DFT results

* Sr2HfPbO6 in Pmm2: DFT (PBEsol) mean electron mass 0.26 m_e
* Ba1 Ca2 F6 in P-3m1: GLLB-SC mean electron mass 0.57 m_e
* Al2 B1 N4 Y1 in P3m1: DFT (PBE) mean electron mass 0.37 m_e
* InGaP2 in Cm, at 1.5 GPa: PBE+D3 mean electron mass 0.09 m_e; vs measured: InGaP2 (alloy, F-43m): electron mass = 0.092 m_e (film, optically detected cyclotron resonance)
* BiMn2VO7 in Cm, +2% biaxial strain in the (001) plane: WC mean electron mass 0.79 m_e
* K1 La1 O6 Zr2 in Pmm2: vdW-DF-cx (remark: doubtful) mean electron mass 0.70 m_e
* YScInN3 in I4mm, +2% biaxial strain in the (100) plane: WC (remark: doubtful) mean electron mass 0.28 m_e
* SnGeS2 in P21/m, on the lattice of SnGeSe2: rev-vdW-DF2 (remark: doubtful) mean electron mass 0.34 m_e
* Ba1 O6 Sn1 Zr2 in Pmm2: r2SCAN meta-GGA mean electron mass 0.80 m_e
* As4 Cu6 K3 Na3 in Cm: DFT (PBEsol) (remark: doubtful) mean electron mass 0.33 m_e
* Al1 Ga1 In2 O6 in Cm: DFT (PBE) mean electron mass 0.22 m_e
* Al3 As2 P1 in P3m1: MS2 mean electron mass 0.33 m_e